DFT results

| compound | symmetry | experimental value | theory | formation energy per atom [eV per atom] |
|---|---|---|---|---|
| Ba2ZnSi2O7 | No. 15 | - | LDA | -3.1 |
| BaGa2Si2O8 | No. 15 | - | LDA | -2.8 |
| wolframite-type MgWO4 | No. 13 | formation enthalpy = -1516 kJ/mol (298 K) | rVV10 | -2.7 |
| wurtzite ZnO | - | formation enthalpy = -350.5 kJ/mol (hexagonal, 298 K) | revPBE | -1.3 |
| A15 Mo3Al | No. 223 | - | RPBE | -0.2 |
| CaMg2Bi2 | No. 164 | - | r²SCAN | -0.7 |
| PtHg | P4/mmm | - | r2SCAN+D4 | 0.0 |
| InGaO3 II | - | - | PBEsol | -1.8 |
| GdB6 | No. 221 | - | optB88-vdW | -0.5 |
| bixbyite In2O3 | Ia-3 | formation enthalpy = -926 kJ/mol, or -1.92 eV/atom (C-M2O3 type, 298 K) | PET-OMATPES (a learned potential that was trained on r2SCAN), at its own relaxed structure and not DFT's | -1.8 |
| YNi2B2C | I4/mmm | - | revPBE | -0.5 |
| PrPt | Pnma | PrPt (Cmcm): formation enthalpy = -206.9 kJ/mol (298 K, high temperature calorimetry) | rVV10 | -1.1 |
| Heusler Co2TiGa | - | formation enthalpy = -217 kJ/mol (give or take 0.027, at 298 K, by direct synthesis calorimetry) | BEEF-vdW | -0.5 |
| alpha-GeSe | No. 62 | formation enthalpy = -50.3 kJ/mol (298.15 K, fluorine combustion calorimetry) | r²SCAN | -0.2 |
| full-Heusler Ru2TiSi | - | - | rVV10 | -0.8 |
| RhAs3 | No. 204 | - | PBE+D3 | -0.4 |
| K2WO4 | No. 12 | formation enthalpy = -1582 kJ/mol (298.15 K, assessed thermochemical value) | r²SCAN | -2.4 |
| half-Heusler LuPtBi | No. 216 | - | r2SCAN+rVV10 | -1.1 |
| PbCu2O2 | C2/c | - | vdW-DF-cx | -0.7 |
| perovskite NdScO3 | - | - | B3LYP | -3.8 |
| tausonite (SrTiO3) | - | formation enthalpy = -1672.4 kJ/mol (298 K) | LDA | -3.5 |
| calcite-type MgCO3 | - | formation enthalpy = -1096 kJ/mol (trigonal) | r2SCAN+D3 | -2.2 |
| spinel Fe2GeO4 | - | - | PBE+U | -1.8 |
| Na2Mg(CO3)2 | R-3 | - | r2SCAN+D4 | -2.1 |
| beta-brass (CuZn) | Pm-3m | formation enthalpy = -23.45 kJ/mol (β′, 298 K) | rev-vdW-DF2 | -0.1 |
| α-P4S3 | - | formation enthalpy = -53.5 kcal/mol (298 K) | r²SCAN | -0.2 |
| CrC6O6 | Pnma | - | vdW-DF3-opt2 | -0.8 |
| D022 TaPd3 | No. 139 | formation enthalpy = -144.4 kJ/mol (direct synthesis calorimetry at 1473 K) | optB88-vdW | -0.5 |
| Ba2GdInTe5 | No. 36 | - | PBEsol | -1.3 |
| A15 Cr3Ga | Pm-3n | formation enthalpy = -47.1 kJ/mol, or -0.122 eV per atom (give or take 0.019, by high-temperature direct synthesis calorimetry) | PBE | 0.0 |
| Th3P4-type Hf3N4 | - | - | r²SCAN | -1.8 |
| monoclinic NaSbS2 | C2/c | - | r2SCAN0 | -0.8 |